First-principles data

InGaS2 [P-6m2], +2% biaxial strain in the (0001) plane / PET-OMAD-S+D3(BJ) (machine-learned potential) / mean atomic volume 23.0 A^3/atom
wurtzite zinc oxide [No. 186], +1.5% uniaxial strain along [11-20] / PBE+D3 / mean atomic volume 12.3 A^3/atom [measured: unstrained ZnO (P63mc): volume 11.90 Å³/atom (298 K, diffraction)]
AlGaIn2O4 [P-3m1] / PBEsol / mean atomic volume 12.2 A^3/atom
HfSnTe2Se2 [C2] / PBE / mean atomic volume 38.4 A^3/atom
6H-zinc sulfide [No. 186] / AM05 / mean atomic volume 19.2 A^3/atom [measured: ZnS (10-layer polytype, P63mc): volume 19.76 Å³/atom (diffraction)]
monoclinic Sn$_{8}$Pb$_{2}$Se$_{5}$Te$_{5}$ [No. 8], -0.8% biaxial strain in the (001) plane / LDA / mean atomic volume 28.3 A^3/atom
cubic TiSnLaKO$_{6}$ [No. 216] / PBEsol / mean atomic volume 12.5 A^3/atom
trigonal Al$_{2}$LuLaO$_{6}$ [No. 164] / MACE-MPA-0 (machine-learned potential) / mean atomic volume 12.5 A^3/atom